Simulation summary

crystal & symmetry & case & method & remark & result & observed \\
\hline
ZrS$_3$ & P2$_1$/m & - & DFT-LDA & - & theoretical minimum direct band gap 0.98 eV & smallest direct gap = 2.57 eV (ZrSe3 type, single crystal, E perpendicular to b, optical absorption) \\
spinel ZnMn$_2$O$_4$ & - & - & PBE+D3 & without LO-TO splitting & ω$_{max}$(Γ) 649 cm^-1 & highest zone-centre phonon = 679 cm⁻¹ (tetragonal spinel, ceramic, 300 K, micro-Raman scattering) \\
pyrite-type NiSe$_2$ & - & - & rVV10 & - & v$_L$ 4.35 km/s; shear sound velocity 2.26 km/s; Debye characteristic temperature 286 K & Debye temperature = 297 K (calorimetric, low-temperature limit) \\
chalcopyrite AgGaSe$_2$ & - & r2SCAN-optimized structure & hybrid DFT (HSE06) & - & theoretical minimum direct band gap 1.40 eV & band gap = 1.83 eV \\
siderite (FeCO$_3$) & - & - & r2SCAN+rVV10, with HSE06's ε∞ & - & total (electronic + ionic) dielectric constant 7.8 & static permittivity = 6.78 (siderite, average value, mineral powder) \\
InNbO$_4$ & P2/c & - & r2SCAN0 & - & lattice parameter a 4.827 Å; b-axis lattice constant 5.749 Å; cell parameter along the c axis 5.118 Å; lattice parameter β 91.09 deg & a = 4.836, b = 5.771, c = 5.144 Å (powder X-ray diffraction, on the paper's own axes) \\
ScOs$_2$ & P6$_3$/mmc & - & r2SCAN+rVV10 & - & volume 16.4 Å^3/atom & - \\
CuSe3Br & Pmna & - & B3LYP & - & bulk elastic modulus 15 GPa & - \\
MoF$_5$ & C2/m & - & BLYP & it relaxed far from the starting structure & lattice parameter a 14.208 Å; b-axis lattice constant 20.071 Å; cell parameter along the c axis 10.542 Å; lattice parameter β 76.83 deg & a = 9.472, b = 14.12, c = 5.086 Å (single crystal, 100 K, single-crystal XRD, on the paper's own axes) \\
cubic SrTiO3 & Pm-3m & - & HSEsol & - & theoretical VBM–CBM gap 3.35 eV & band gap = 3.25 eV (perovskite, ellipsometry) \\
szomolnokite (FeSO4·H2O) & C2/c & - & BLYP & in its own antiferromagnetic order & magnetic moment per atom 0.00 μ_B/atom & - \\
delta′-LiAl$_3$ & Pm$\bar{3}$m & - & DFT (PBE) & - & lattice parameter a 4.026 Å & a = 4.01 Å (δ' (L12)) \\
BaMn$_2$P$_2$ & I4/mmm & - & r2SCANh & - & isotropic modulus of rigidity 34.4 GPa; tensile modulus (isotropic) 85.1 GPa; isotropic Poisson ratio ν 0.239; stiffness matrix element C11 127 GPa; stiffness matrix element C12 13.2 GPa; stiffness matrix element C13 29.7 GPa & - \\
CoGa$_3$ & P4$_2$/mnm & - & BEEF-vdW & - & magnetic moment per atom 0.00 μ_B/atom & - \\
body-centered cubic Na & - & - & OFR2 & - & volume 35.6 Å^3/atom & volume = 39.49 Å³/atom (293 K, diffraction) \\
cubic La2O3 & Ia-3 & - & vdW-DF-cx & - & heat of formation -3.52 eV atom⁻¹ & La2O3 (P-3m1): formation enthalpy = -1793 kJ/mol (298 K, combustion calorimetry) \\
alpha-CaSiN$_2$ & - & - & RPBE & - & lattice parameter a 5.218 Å; b-axis lattice constant 10.383 Å; cell parameter along the c axis 14.940 Å & a = 5.123, b = 10.207, c = 14.823 Å (150 K, diffraction, on the paper's own axes) \\
2H-WSe$_2$ & P6$_3$/mmc & - & r2SCAN+D3 & the highest of several in any direction & Γ-point LO phonon wavenumber 310 cm^-1 & - \\
Ni3Ti-type TiPd$_3$ & - & - & hybrid DFT (HSE06) & - & heat of formation -0.73 eV atom⁻¹ & formation enthalpy = -260 kJ/mol \\
Heusler Rh2CuSn & Fm-3m & - & r2SCAN0 & - & heat of formation -0.59 eV atom⁻¹ & - \\
grossular garnet Ca$_3$Al$_2$Si$_3$O$_{12}$ & - & - & r2SCAN+rVV10 & - & bulk elastic modulus 175 GPa & bulk modulus = 169.1 GPa (grossular) \\
monoclinic NiWO$_4$ & - & r2SCAN+U relaxed structure & r2SCAN0 & - & theoretical minimum direct band gap 5.35 eV & NiWO4 (P2/c): smallest direct gap = 3.0 eV (nanostructure, UV-Vis-NIR absorbance) \\
åkermanite (Ca$_2$MgSi$_2$O$_7$) & - & - & rVV10 & - & theoretical minimum direct band gap 4.73 eV & - \\
1T-ZrSe$_2$ & - & - & B3LYP & it relaxed far from the starting structure & heat of formation -1.60 eV atom⁻¹ & - \\
YBCO (Ba2YCu3O7) & - & - & BLYP & - & bulk elastic modulus 91 GPa & bulk modulus = 103 GPa (oxygen-deficient O7-δ, high-pressure X-ray diffraction) \\
zinc-blende ZnS & F-43m & - & DFT-LDA & - & maximum Gamma-point phonon wavenumber with the LO-TO correction 348 cm^-1; Γ-point LO phonon wavenumber 348 cm^-1 & zone-centre LO phonon = 352 cm⁻¹ (cubic, 300 K) \\
delafossite AgInO2 & R-3m & on the r2SCAN structure & hybrid DFT (HSE06) & - & theoretical minimum direct band gap 2.52 eV & smallest direct gap = 3.0 eV (3-layer polytype, powder, diffuse reflectance) \\
tetragonal PbWO$_4$ & - & - & rev-vdW-DF2 & - & isotropic modulus of rigidity 26.2 GPa; tensile modulus (isotropic) 70.1 GPa; isotropic Poisson ratio ν 0.338; stiffness matrix element C11 110 GPa; stiffness matrix element C12 67.6 GPa; stiffness matrix element C13 51.3 GPa & - \\
wurtzite GaN & - & - & B3LYP & the highest polar mode's & frequency of the q = 0 transverse optical mode 539 cm^-1 & zone-centre TO phonon = 16.5 THz \\
RbTi2(PO4)3 & R-3c & - & r2SCAN, at 300 K with vibrations & - & volume 13.2 Å^3/atom & volume = 12.97 Å³/atom (295 K, diffraction) \\
EuMg2Sb2 & P-3m1 & - & hybrid DFT (HSE06) & - & theoretical VBM–CBM gap 1.16 eV & - \\
chalcopyrite CdSnAs$_2$ & - & - & vdW-DF3-opt2 & - & bulk elastic modulus 51 GPa & - \\